Calculated properties

We ran DFT-PBE on Rh2Eu2Ge (space group Immm, orthorhombic) and found that its largest local moment is 6.66 Bohr magnetons, its net magnetization is 1.46 T, its absolute spin polarisation at the Fermi level is 52 % and its lowest energy among non-FM spin configurations, referenced to FM is 9 meV per magnetic atom. When LaO2 (space group Fm-3m) is calculated with DFT-PBE, the largest local moment is 0.49 Bohr magnetons, the net magnetization is 0.24 T, the absolute spin polarisation at the Fermi level is 100 % and the lowest energy among non-FM spin configurations, referenced to FM is 48 meV per magnetic atom. We ran DFT-r2SCAN on Mn2CaSb2 (space group P4mm, tetragonal) and found that its largest local moment is 4.11 Bohr magnetons, its net magnetization is 0.00 T and its lowest energy among non-FM spin configurations, referenced to FM is -278.4 meV per magnetic atom. Experimentally, Mn2CaSb2 (trigonal CaAl2Si2-type, P-3m1) has an ordered moment of 2.8 μB (for Mn, neutron diffraction). We ran DFT-r2SCAN on TiNa3Cl6 (space group P21/c, monoclinic) and found that its largest local moment is 0.83 Bohr magnetons, its net magnetization is 0.05 T and its lowest energy among non-FM spin configurations, referenced to FM is 0.0 meV per magnetic atom. We ran DFT-PBE on ScUTe3 (space group Cmcm) and found that its largest local moment is 2.57 Bohr magnetons, its net magnetization is 0.00 T and its lowest energy among non-FM spin configurations, referenced to FM is -13 meV per magnetic atom. We ran DFT-r2SCAN on CrCoDy2O6 (space group P21/c, monoclinic) (remark: 4f moments left out) and found that its largest local moment is 2.32 Bohr magnetons, its net magnetization is 0.00 T and its lowest energy among non-FM spin configurations, referenced to FM is -36.8 meV per magnetic atom. When Mn2O3F (space group Amm2, orthorhombic) is calculated with r²SCAN+rVV10, the largest local moment is 3.06 Bohr magnetons, the net magnetization is 0.00 T and the lowest energy among non-FM spin configurations, referenced to FM is -42.6 meV per magnetic atom. We ran r²SCAN+U on Co4O9P2Cl (space group P-1, triclinic) and found that its largest local moment is 2.79 Bohr magnetons, its net magnetization is 0.12 T and its lowest energy among non-FM spin configurations, referenced to FM is -53 meV per magnetic atom.